Computed values

Formula  Symmetry  System  Theory  Result  experimental value
TiRuRhAl  F-43m  -1.2% biaxial strain in the (110) plane  r2SCAN  density ρ 8.491 g/cm³; mean distance to the closest neighbouring atom 2.588 Å; minimum first-shell coordination distance d_min of Ti 2.587 Å; maximum first-shell Ti–neighbour separation r_max 2.626 Å; ε⊥ (normal to the (110) plane) 0.837 %  -
ReV  R-3m  -  r2SCAN  density ρ 13.81 g/cm³; mean distance to the closest neighbouring atom 2.604 Å; unit-cell edge length a 2.859 Å; c 12.08 Å; shortest interatomic distance involving Re 2.604 Å  -
CaCu5-type Co5La  P6/mmm  -  PBEsol  density ρ 8.727 g/cm³; mean distance to the closest neighbouring atom 2.493 Å; unit-cell edge length a 4.929 Å; c 3.922 Å; avg. NN distance at the La site (18 neighbors) 3.048 Å  density = 8.03 g/cm³ (approximate), a = 5.109, c = 3.97 Å (diffraction)
CuBaSeO6  P312  -  r2SCAN  density ρ 5.047 g/cm³; mean distance to the closest neighbouring atom 1.908 Å; unit-cell edge length a 4.984 Å; c 5.749 Å; avg. NN distance at the Se site (6 neighbors) 1.795 Å  -
Ca3HfSnO7  I4mm  -  r2SCAN  density ρ 5.376 g/cm³; mean distance to the closest neighbouring atom 2.115 Å; unit-cell edge length a 4.047 Å; c 19.97 Å; avg. NN distance at the Sn site (6 neighbors) 2.023 Å  -
LaInWO6  P312  -  HSE06  density ρ 6.896 g/cm³; mean distance to the closest neighbouring atom 2.008 Å; unit-cell edge length a 5.394 Å; c 5.099 Å; avg. NN distance at the In site (6 neighbors) 2.153 Å  -
In2TiSe3  P21/m  -  r²SCAN+rVV10  density ρ 5.767 g/cm³; mean distance to the closest neighbouring atom 2.693 Å; unit-cell edge length a 7.752 Å; cell parameter along the b axis 3.744 Å; c 10.29 Å; conventional-cell β 97.18 °  -
CoNiCuAl  P4mm  -  PBEsol  density ρ 7.518 g/cm³; mean distance to the closest neighbouring atom 2.440 Å; unit-cell edge length a 2.856 Å; c 5.638 Å; avg. NN distance at the Co site (14 neighbors) 2.615 Å  -
LiCaSeF  P4/nmm  -  PBEsol  density ρ 3.615 g/cm³; mean distance to the closest neighbouring atom 2.426 Å; unit-cell edge length a 3.903 Å; c 8.742 Å; avg. NN distance at the Ca site (4 neighbors) 2.333 Å  -
In3MnSr  Pm-3m  -  r2SCAN  density ρ 5.936 g/cm³; mean distance to the closest neighbouring atom 2.786 Å; unit-cell edge length a 5.145 Å; avg. NN distance at the In site (2 neighbors) 2.573 Å  -
Rb2TeCl4I2  I4/m  -  PBEsol  density ρ 3.662 g/cm³; mean distance to the closest neighbouring atom 2.819 Å; unit-cell edge length a 7.654 Å; c 10.74 Å; avg. NN distance at the Rb site (12 neighbors) 3.845 Å  -
CdNiLa2O6  R3  ordering with R3 symmetry, 43% of pairs unlike  r2SCAN  density ρ 6.968 g/cm³; mean distance to the closest neighbouring atom 2.026 Å; unit-cell edge length a 5.798 Å; c 26.76 Å  -
Ni2Fe  P-3m1  -  PBEsol  density ρ 9.030 g/cm³; mean distance to the closest neighbouring atom 2.463 Å; unit-cell edge length a 2.463 Å; c 6.062 Å; avg. NN distance at the Fe site (12 neighbors) 2.464 Å  Ni2Fe (awaruite, Pm-3m): density = 8.1 g/cm³ (natural mineral, specific gravity, minor Co, S and SiO2)
RuTiBa4O8  Cmmm  -  r2SCAN  density ρ 6.356 g/cm³; mean distance to the closest neighbouring atom 2.200 Å; unit-cell edge length a 5.719 Å; cell parameter along the b axis 13.21 Å; c 5.715 Å; avg. NN distance at the Ba site (9 neighbors) 2.804 Å  -
MoVHf3C5  Cm  -  r2SCAN  density ρ 10.90 g/cm³; mean distance to the closest neighbouring atom 2.188 Å; unit-cell edge length a 10.01 Å; cell parameter along the b axis 4.507 Å; c 7.084 Å; conventional-cell β 134.9 °  -
PbSrSi  Pnma  -  PBEsol  density ρ 6.469 g/cm³; mean distance to the closest neighbouring atom 3.031 Å; unit-cell edge length a 7.550 Å; cell parameter along the b axis 4.592 Å; c 9.563 Å; avg. NN distance at the Pb site (4 neighbors) 2.977 Å  -